ruthenium diselenide (RuSe2) (space group C2/m, no. 12), +2.4% shear strain between [001] and [010]
functional: PBEsol+DMFT
calculated energy gap: 0.30 eV
measured: unstrained RuSe2 (Pa-3): optical gap = 1.0 eV (300 K, direct)

MgCdZn2O4 (space group I-4m2, no. 119)
functional: DFT-PBEsol
calculated energy gap: 0.25 eV

Nb5Cu (space group Cmmm, no. 65)
functional: DFT-HSE06
calculated energy gap: 0.00 eV

LaAuO (space group P4/nmm, no. 129)
functional: mBJ
calculated energy gap: 0.51 eV

NaO (space group C2/m)
functional: MGGAC
calculated energy gap: 3.04 eV

Cs4AuCl3 (space group Pm-3m, no. 221)
functional: DFT-HSE06
calculated energy gap: 3.60 eV

trirutile MgBi2O6
functional: PBE0-1/3
calculated energy gap: 2.40 eV
measured: optical gap = 1.61 eV (diffuse reflectance)

LaGaOS2 (space group Pbcm, no. 57)
functional: DFT-PBEsol
calculated energy gap: 1.87 eV
measured: band gap = 3.0 eV (diffuse reflectance)

CaTlSeCl (space group R3m), on the lattice of CaTlSeBr
functional: DFT-r2SCAN
calculated energy gap: 2.83 eV

Cd2GeSiAs4 (space group I-4, no. 82), at 1.5 GPa
functional: DD-r2SCANH
calculated energy gap: 1.09 eV

AgCuBi (space group C2/m, no. 12)
functional: DFT-HSE06
calculated energy gap: 0.00 eV

Hg2Te2Se3S (space group Cm, no. 8)
functional: HSE06+D3
calculated energy gap: 1.07 eV

ordered AlP0.2Sb0.8 (space group I-4, no. 82), -1.2% biaxial strain in the (001) plane
functional: LAK
calculated energy gap: 1.68 eV

CsNaTiO3 (space group Cmcm)
functional: DFT-r2SCAN
calculated energy gap: 3.94 eV

TaNi6Zn (space group P-6m2, no. 187)
functional: WC
calculated energy gap: 0.00 eV

Mg2HgZn2O5 (space group R3m, no. 160)
functional: HSEsol
calculated energy gap: 1.11 eV

Ti2AlN MAX phase, -2% uniaxial strain along [1-100]
functional: DFT (LDA)
calculated energy gap: 0.00 eV
measured: unstrained Ti2AlN (MAX phase, P63/mmc): band gap = 0 eV (a metal, no gap)

Li3LuAs2 (space group P-3m1, no. 164)
functional: DFT-HSE06
calculated energy gap: 0.70 eV

AgCuAl (space group P-3m1, no. 164)
functional: DFT-r2SCAN
calculated energy gap: 0.00 eV

Al3PSb2 (space group Imm2), +3% biaxial strain in the (001) plane
functional: DFT-HSE06
calculated energy gap: 1.44 eV

TlRhF6 (space group R-3, no. 148)
functional: r2SCAN0
calculated energy gap: 4.47 eV

SnP (space group C2/m)
functional: rVV10
remark: doubtful: the gap is so narrow that the bands may be crossed or inverted
calculated energy gap: 0.05 eV

BaMg3Te4 (space group Pm-3m, no. 221)
functional: DFT-HSE06
calculated energy gap: 0.50 eV

BaSr2BPO3 (space group P63mc, no. 186)
functional: HISS
calculated energy gap: 3.40 eV